First-principles data

compound, space group, system, measured, theory, remark, result
Pb2HfZrO6, R3m, at 1.5 GPa, -, HSE06@PBE, -, calculated smallest direct gap 4.066 eV
BaSrTiRuO6, P4mm, -1.5% biaxial strain in the (110) plane, -, DFT (PBE), -, strain normal to the (110) plane 1.043 %
W2IrCo5, Amm2, on the lattice of Ta2IrCo5, -, DFT (LDA), -, calculated band gap 0.0 eV
monoclinic Y2HfSiO7, Cm, -0.5% [001] uniaxial strain, -, DFT (LDA), -, volume 14 Å³ per atom
tetragonal W2CrAlN2, P4mm, -0.5% (001) biaxial strain, -, DFT (PBEsol), -, lattice constant a 2.875 Å; lattice constant c 8.062 Å; density 11.83 g/cm³; mean distance to the nearest neighbour 2.160 Å; shortest distance from W to its first shell of neighbours 2.063 Å; longest distance from W to its first shell of neighbours 2.206 Å
orthorhombic TaW2MoS8, Pmm2, -1% [100] uniaxial strain, -, DFT (LDA), -, volume 17 Å³ per atom
tetragonal Na3AsS4, P-42_1c, -2.4% (100) biaxial strain, -, HSE06@PBE, -, calculated smallest direct gap 2.433 eV
monoclinic ordered Mg0.25Cd0.25Zn0.5O, Cm, -, -, SevenNet-0 (machine-learned potential), -, bulk modulus 116 GPa
tetragonal YNbO4, P-4m2, -, -, DFT (PBEsol), -, lowest optical phonon at the zone centre (negative if imaginary) -193.4 cm⁻¹
tetragonal LaNi2P2, I4/mmm, at the lattice parameters of LaNi2Ge2, "unstrained LaNi2P2 (I4/mmm): band gap = 0 eV (a metal, no gap)", DFT (PBE), -, calculated band gap 0.0 eV
orthorhombic CsCu2Br3, Cmcm, -, -, DFT (PBE), without LO-TO splitting, top optical phonon 172 cm⁻¹
tetragonal Ba3Fe2O5S, P4/mmm, -, -, DFT (PBE), -, density of states within about 0.4 eV of the Fermi level 0.333 states/eV per atom; spin polarisation near the Fermi level -32.48 %; largest spin moment on one atom 3.097 μB